First-principles data

PET-OMat-S (machine-learned potential) predicts that CdRbSbBr5Cl in P1 has a shear modulus (Hill average) of 4.46 GPa, a Young's modulus (Hill average) of 11.80 GPa, a highest zone-centre vibration of the computed cell of 200.2 cm⁻¹, an energy of mixing from RbCdSbCl6 and RbCdSbBr6 in the P312 structure of -0.066 meV/atom, a Poisson's ratio (Hill average) of 0.324 and a longitudinal speed of sound in a polycrystal of 2.189 km/s. MACE-MPA-0 (machine-learned potential) gives Ru4IrCo9 in P3m1 a shear modulus (Hill average) of 118.0 GPa, a Young's modulus (Hill average) of 302.7 GPa, an elastic constant C11 of 425.1 GPa, an elastic constant C12 of 163.3 GPa, an elastic constant C13 of 126.2 GPa and an elastic constant C33 of 412.1 GPa. optB88-vdW gives Bi2PbO6 in P-31m a shear modulus (Hill average) of 33.32 GPa, a Young's modulus (Hill average) of 87.54 GPa, an elastic constant C11 of 162.3 GPa, an elastic constant C12 of 89.13 GPa, an elastic constant C13 of 54.24 GPa and an elastic constant C33 of 72.23 GPa. PET-OMat-S (machine-learned potential) gives Al2Ga2PSb2As in Pmm2 a shear modulus (Hill average) of 33.66 GPa, a Young's modulus (Hill average) of 84.11 GPa, a highest zone-centre vibration of the computed cell of 380.7 cm⁻¹, an energy of mixing from Ga2Al2PAs3 and Ga2Al2PSb3 in the Pmm2 structure of 24.26 meV/atom, a Poisson's ratio (Hill average) of 0.250 and a Vickers hardness (empirical estimate) of 5.082 GPa. hybrid DFT (HSE06) gives Hg2CdZn3S6 in P1 a shear modulus (Hill average) of 24.99 GPa, a Young's modulus (Hill average) of 66.60 GPa, an energy of mixing from Cd2HgS3 and Zn2HgS3 in the Cmc21 structure of 4.567 meV/atom, a Poisson's ratio (Hill average) of 0.332, a longitudinal speed of sound in a polycrystal of 4.253 km/s and a transverse speed of sound in a polycrystal of 2.131 km/s. EAM (force field) predicts that CoTa8 in I4/mmm has a shear modulus (Hill average) of 56.89 GPa, a Young's modulus (Hill average) of 154.0 GPa, an elastic constant C11 of 207.0 GPa, an elastic constant C12 of 154.7 GPa, an elastic constant C13 of 153.8 GPa and an elastic constant C33 of 241.1 GPa. MACE-MPA-0+D3(BJ) (machine-learned potential) gives In3Al2P5 in C2 a shear modulus (Hill average) of 37.15 GPa, a Young's modulus (Hill average) of 97.81 GPa, a Poisson's ratio (Hill average) of 0.316, a Vickers hardness (empirical estimate) of 5.610 GPa, a longitudinal speed of sound in a polycrystal of 5.941 km/s and a transverse speed of sound in a polycrystal of 3.080 km/s. rev-vdW-DF2 predicts that antimony(III) telluride (Sb2Te3) in C2/m has a shear modulus (Hill average) of 21.55 GPa, a Young's modulus (Hill average) of 53.55 GPa and a Poisson's ratio (Hill average) of 0.242. As measured, Sb2Te3 (R-3m) has a shear modulus of 18 GPa (polycrystal, 300 K, resonant ultrasound) and a Young's modulus of 45 GPa (polycrystal, 300 K, resonant ultrasound). PET-MAD-S 1.6 (machine-learned potential) gives Hg4Au3AgSe3S in P1 a shear modulus (Hill average) of 6.05 GPa, a Young's modulus (Hill average) of 17.05 GPa, a highest zone-centre vibration of the computed cell of 322.4 cm⁻¹, an energy of mixing from AgAu3Hg4S4 and AgAu3Hg4Se4 in the P-1 structure of 3.196 meV/atom, a Poisson's ratio (Hill average) of 0.410 and a longitudinal speed of sound in a polycrystal of 2.063 km/s. HSE06+D3 predicts that beryllium selenide (BeSe) in P-3m1 has a shear modulus (Hill average) of 18.78 GPa, a Young's modulus (Hill average) of 47.11 GPa, an elastic constant C11 of 146.8 GPa, an elastic constant C12 of 38.61 GPa, an elastic constant C13 of 1.39 GPa and an elastic constant C33 of 23.99 GPa. SevenNet-0 (machine-learned potential) predicts that CaOF in C2/m has a shear modulus (Hill average) of 34.81 GPa, a Young's modulus (Hill average) of 89.16 GPa and a Poisson's ratio (Hill average) of 0.281. MACE-MPA-0+D3(BJ) (machine-learned potential) predicts that Mg4TeSeCl4 in C2/m has a shear modulus (Hill average) of 18.50 GPa, a Young's modulus (Hill average) of 44.05 GPa, a highest zone-centre vibration of the computed cell of 314.9 cm⁻¹, an energy of mixing from Mg2TeCl2 and Mg2SeCl2 in the P-3m1 structure of 19.97 meV/atom and a Poisson's ratio (Hill average) of 0.190. DFT-PBEsol predicts that Pb2MgS3 in Immm has a shear modulus (Hill average) of 30.53 GPa, a Young's modulus (Hill average) of 78.87 GPa, a Poisson's ratio (Hill average) of 0.292, a longitudinal speed of sound in a polycrystal of 4.025 km/s and a transverse speed of sound in a polycrystal of 2.182 km/s. PET-OMAD-S (machine-learned potential) gives TlKI2 in C2/m a shear modulus (Hill average) of 5.84 GPa, a Young's modulus (Hill average) of 15.32 GPa, a Poisson's ratio (Hill average) of 0.312, a longitudinal speed of sound in a polycrystal of 2.083 km/s, a transverse speed of sound in a polycrystal of 1.088 km/s and an elastic Debye temperature of 104.4 K. DFT-PBEsol gives Bi4Sc2Ba3 in C2/m a shear modulus (Hill average) of 13.24 GPa, a Young's modulus (Hill average) of 33.97 GPa, a Poisson's ratio (Hill average) of 0.282, a longitudinal speed of sound in a polycrystal of 2.572 km/s and a transverse speed of sound in a polycrystal of 1.416 km/s. PET-OMAD-S (machine-learned potential) predicts that Ga3Sc10As3 in P-62m has a shear modulus (Hill average) of 60.20 GPa, a Young's modulus (Hill average) of 144.6 GPa, an elastic constant C11 of 179.4 GPa, an elastic constant C12 of 49.27 GPa, an elastic constant C13 of 35.16 GPa and an elastic constant C33 of 135.7 GPa. PET-OMat-S (machine-learned potential) gives NiCo5Mn4 in P4/mmm a shear modulus (Hill average) of 78.33 GPa, a Young's modulus (Hill average) of 203.3 GPa, an elastic constant C11 of 229.0 GPa, an elastic constant C12 of 141.8 GPa, an elastic constant C13 of 137.5 GPa and an elastic constant C33 of 215.1 GPa. DFT-PBEsol gives Cu2CdSnSe3Te in Cm a shear modulus (Hill average) of 20.69 GPa, a Young's modulus (Hill average) of 55.59 GPa and a Poisson's ratio (Hill average) of 0.343. PET-OMAD-S+D3(BJ) (machine-learned potential) predicts that MgCaO2 in Pmmn has a shear modulus (Hill average) of 99.71 GPa, a Young's modulus (Hill average) of 241.0 GPa, a Poisson's ratio (Hill average) of 0.208, a longitudinal speed of sound in a polycrystal of 8.685 km/s, a transverse speed of sound in a polycrystal of 5.272 km/s and an elastic Debye temperature of 776.3 K. MACE-MPA-0 (machine-learned potential) predicts that Ni4Au2CuAgPb8 in C2/m has a shear modulus (Hill average) of 22.58 GPa, a Young's modulus (Hill average) of 60.15 GPa, a highest zone-centre vibration of the computed cell of 171.4 cm⁻¹, an energy of mixing from Ni2AuAgPb4 and Ni2AuCuPb4 in the P2/m structure of 1.820 meV/atom, a Poisson's ratio (Hill average) of 0.332 and a longitudinal speed of sound in a polycrystal of 2.798 km/s. rigid-ion Morse (force field) predicts that Ca2SrBa3O6 in P-62m has a shear modulus (Hill average) of 33.22 GPa, a Young's modulus (Hill average) of 86.28 GPa, a highest zone-centre vibration of the computed cell of 535.7 cm⁻¹, an energy of mixing from BaSrO2 and BaCaO2 in the P-6m2 structure of 6.701 meV/atom, a Poisson's ratio (Hill average) of 0.298 and a longitudinal speed of sound in a polycrystal of 4.659 km/s. SevenNet-l3i5 (machine-learned potential) gives Sc6MnBi2 in P-62m a shear modulus (Hill average) of 25.34 GPa, a Young's modulus (Hill average) of 66.94 GPa, an elastic constant C11 of 107.8 GPa, an elastic constant C12 of 54.01 GPa, an elastic constant C13 of 46.04 GPa and an elastic constant C33 of 70.09 GPa. PET-OMat-S (machine-learned potential) predicts that InRh2Ba in P6_3/mmc has a shear modulus (Hill average) of 21.07 GPa, a Young's modulus (Hill average) of 56.42 GPa, an elastic constant C11 of 143.9 GPa, an elastic constant C12 of 75.40 GPa, an elastic constant C13 of 17.35 GPa and an elastic constant C33 of 72.74 GPa. SevenNet-l3i5 (machine-learned potential) gives ZnMg4STe2Se2 in P1 a shear modulus (Hill average) of 15.91 GPa, a Young's modulus (Hill average) of 42.26 GPa, a highest zone-centre vibration of the computed cell of 301.2 cm⁻¹, an energy of mixing from Mg4ZnSSe4 and Mg4ZnSTe4 in the P1 structure of 15.03 meV/atom, a Poisson's ratio (Hill average) of 0.328 and a longitudinal speed of sound in a polycrystal of 4.162 km/s. DFT-PBEsol predicts that Tl3SbAs2Te6 in C2/m (remark: doubtful: it relaxed to a cell whose proportions differ from the given one's by over 8%) has a shear modulus (Hill average) of 22.70 GPa, a Young's modulus (Hill average) of 57.07 GPa, a highest zone-centre vibration of the computed cell of 145.9 cm⁻¹, an energy of mixing from TlAsTe2 and TlSbTe2 in the R-3m structure of 4.649 meV/atom, a Poisson's ratio (Hill average) of 0.257 and a longitudinal speed of sound in a polycrystal of 3.041 km/s. DFT-PBEsol gives Al2Si2SO5 in Cm a shear modulus (Hill average) of 76.20 GPa, a Young's modulus (Hill average) of 192.3 GPa, a highest zone-centre vibration of the computed cell of 871.3 cm⁻¹, an energy of mixing from AlSiO3 and AlSiS3 in the P-31m structure of 63.94 meV/atom, a Poisson's ratio (Hill average) of 0.262 and a longitudinal speed of sound in a polycrystal of 8.688 km/s. PET-OMAD-S+D3(BJ) (machine-learned potential) gives TaMoReSe6 in Cm a shear modulus (Hill average) of 40.47 GPa, a Young's modulus (Hill average) of 100.8 GPa and a Poisson's ratio (Hill average) of 0.246. MACE-MPA-0 (machine-learned potential) predicts that barium zincate (BaZnO2) in P3_121 has a shear modulus (Hill average) of 31.17 GPa, a Young's modulus (Hill average) of 82.58 GPa, an elastic constant C11 of 119.0 GPa, an elastic constant C12 of 63.41 GPa, an elastic constant C13 of 57.39 GPa and an elastic constant C33 of 113.1 GPa. DFT-PBEsol gives Ga2In3PAs4 in Cm a shear modulus (Hill average) of 32.87 GPa, a Young's modulus (Hill average) of 83.84 GPa, a Poisson's ratio (Hill average) of 0.275, a Vickers hardness (empirical estimate) of 4.963 GPa, a longitudinal speed of sound in a polycrystal of 4.454 km/s and a transverse speed of sound in a polycrystal of 2.479 km/s. DFT-PBEsol predicts that CdMgSSe in Pmc2_1 has a shear modulus (Hill average) of 15.79 GPa, a Young's modulus (Hill average) of 43.23 GPa, a Poisson's ratio (Hill average) of 0.369, a longitudinal speed of sound in a polycrystal of 4.324 km/s, a transverse speed of sound in a polycrystal of 1.972 km/s and an elastic Debye temperature of 225.4 K. DFT-PBEsol predicts that Cs2LiAgBr2Cl2 in Pmm2 has a shear modulus (Hill average) of 5.43 GPa, a Young's modulus (Hill average) of 14.81 GPa, a highest zone-centre vibration of the computed cell of 342.1 cm⁻¹, a median energy of the optical transitions of 8.407 eV, a Poisson's ratio (Hill average) of 0.365 and a longitudinal speed of sound in a polycrystal of 2.505 km/s. SevenNet-l3i5 (machine-learned potential) predicts that ZnAgPS2O2 in C2 has a shear modulus (Hill average) of 13.78 GPa, a Young's modulus (Hill average) of 36.10 GPa, a highest zone-centre vibration of the computed cell of 972.3 cm⁻¹, an energy of mixing from AgZnPO4 and AgZnPS4 in the I-4 structure of 8.243 meV/atom, a Poisson's ratio (Hill average) of 0.310 and a longitudinal speed of sound in a polycrystal of 3.607 km/s.